Simulation summary

When AlBN2 in P-6m2, hexagonal is calculated with PBE+D3(BJ), the a is 2.868 Å, the D_calc is 2.247 g/cm^3 and the average nearest-neighbour interatomic distance is 1.656 Å.

We ran DFT (LDA) on Sn2Cd2SSe3 in Pm (at 2 GPa) and found that its density of states within about 0.2 eV of the Fermi energy is 0.146 states/eV per atom.

We ran vdW-DF-cx on IrNiGe2 in P21/m, monoclinic and found that its average volume per atom is 15 Å3/atom.

When SnMgO2 in P4mm, tetragonal is calculated with PBE+D3, the theoretical min. direct gap is 1.948 eV.

We ran PET-OMat-S (machine-learned potential) on ordered ZnSe0.5Te0.5 in R3m, rhombohedral ((0001) biaxial strain, ε = +1.5%) and found that its minimum optical phonon frequency ω_min at the Γ point (imaginary modes negative) is 42.93 cm⁻¹.

We ran DFT-r2SCAN on Fe4CdB4Pb in Cmmm, orthorhombic and found that its density of states within about 0.2 eV of the Fermi energy is 0.613 states/eV per atom, its electron spin polarization in an energy window around EF is -42.98 % and its largest local magnetic moment (spin contribution) is 1.828 μB.

We ran SCAN on Ga2GeSiO7 in Cm, monoclinic and found that its theoretical E_gap is 3.0 eV.

We ran DFT-r2SCAN on SrNb3C6 in R3m, rhombohedral (in the SrNb3O6 lattice) and found that its density of states within about 0.2 eV of the Fermi energy is 0.237 states/eV per atom.

When Pb3Hf2SnO9 in P4mm, tetragonal is calculated with DFT-PBEsol, the D_calc is 9.816 g/cm^3, the average nearest-neighbour interatomic distance is 2.139 Å, the a is 4.110 Å and the ⟨d⟩ from the Hf site to its 6 NNs is 2.074 Å.

In the lab, Si (Fd-3m) shows a volume of 20.02 Å³/atom (300 K, diffraction). We ran DFT-r2SCAN on Si-XII and found that its average volume per atom is 18 Å3/atom.

When CrMnTe2 in P-3m1, trigonal is calculated with MACE-MPA-0 (machine-learned potential) (remark: doubtful: it relaxed to a cell whose proportions differ from the given one's by over 8%), the E_f is -0.1 eV per atom.

When BiInGa2O6 in R3, rhombohedral is calculated with PBE0@PBE, the theoretical E_gap is 3.6 eV.

We ran PET-MAD-S 1.6 (machine-learned potential) on PbFCl-type SrFCl (+2.4% (001) biaxial strain, out-of-plane dimension fixed) and found that its strain energy per atom is 8.310 meV per atom and its mean in-plane stress σ∥ (positive = tensile) is 2.639 GPa.

When In3Ga3NAs5 in Pm, monoclinic (ε = +1.6% along [001], all other strain components zero) is calculated with DFT (LDA), the theoretical E_gap is 0.0 eV.

When PtCuAl2 in P4mm, tetragonal is calculated with DFT (LDA), the density of states within about 0.2 eV of the Fermi energy is 0.330 states/eV per atom and the average band velocity magnitude at EF is 8.046 10⁵ m/s.

When RuNiCu2 in Cm, monoclinic ((100) biaxial strain, ε = -2%) is calculated with PET-OMat-S (machine-learned potential), the average volume per atom is 12 Å3/atom.

When Al3P2As in P3m1 (-1% uniaxial strain along [0001]) is calculated with GFN1-xTB (tight binding), the strain energy per atom is 0.770 meV per atom and the axial stress under uniaxial loading (tensile positive) is -1.154 GPa.

When WMoO5 in Amm2, orthorhombic is calculated with PET-OMat-S (machine-learned potential), the minimum optical phonon frequency ω_min at the Γ point (imaginary modes negative) is 83.24 cm⁻¹.

We ran DFT-PBEsol on CoCu2 in I4/mmm, tetragonal ((110) biaxial strain, ε = +2%) and found that its net magnetization is 0.5 Bohr magnetons per atom.

When SnCN2H5Br3 in Amm2 (on the lattice of SnCN2H5I3) is calculated with HSE06@PBE, the theoretical E_gap is 2.5 eV.

When Zr4Co7Ge6 in Im-3m (-1.5% uniaxial strain along [001]) is calculated with DFT-PBE, the average volume per atom is 14 Å3/atom.

When PtMo3Te8 in Pmm2, orthorhombic is calculated with rVV10, the a is 3.611 Å, the b-axis lattice constant is 14.13 Å, the lattice parameter c is 6.324 Å, the D_calc is 7.739 g/cm^3, the average nearest-neighbour interatomic distance is 2.768 Å and the minimum first-shell distance around Mo is 2.758 Å.

When NbWMo2S8 in Pmm2, orthorhombic (uniaxial strain ∥ [100]: +1.6%) is calculated with GFN1-xTB (tight binding), the average volume per atom is 17 Å3/atom.

Measurements on AgBr (Fm-3m) find an electron mass of 0.215 m_e. We ran r²SCAN+D3(BJ) on rocksalt AgBr and found that its conduction-band effective mass is 0.22 m0.